Compound  Space group  Theory  Result  measured
MnSnS3  #146  MACE-MPA-0 (machine-learned potential)  elastic constant C44 14.64 GPa; Poisson's ratio (Hill average) 0.297; longitudinal speed of sound in a polycrystal 4.294 km/s; transverse speed of sound in a polycrystal 2.307 km/s; elastic Debye temperature 273.8 K  -
Pb2TiTaO6  #123  MACE-MPA-0 (machine-learned potential)  elastic constant C44 65.07 GPa  -
Mg2HfSiO6  #146  SevenNet-0+D3(BJ) (machine-learned potential)  elastic constant C44 77.62 GPa; Poisson's ratio (Hill average) 0.270; longitudinal speed of sound in a polycrystal 6.894 km/s; transverse speed of sound in a polycrystal 3.868 km/s; elastic Debye temperature 593.8 K  -
Al2O3  #148  rigid-ion Morse (force field)  elastic constant C44 95.60 GPa; Poisson's ratio (Hill average) 0.285; longitudinal speed of sound in a polycrystal 10.04 km/s; transverse speed of sound in a polycrystal 5.503 km/s; elastic Debye temperature 890.7 K  Al2O3 (R-3c): Poisson's ratio 0.23, transverse speed of sound 6.373 km/s (polycrystal, Lucalox); Al2O3 (phase not stated): Debye temperature 970 K; Al2O3 (α-corundum structure, R-3c): longitudinal speed of sound 10.8 km/s (polycrystal, bulk density 3.987 g/cm3)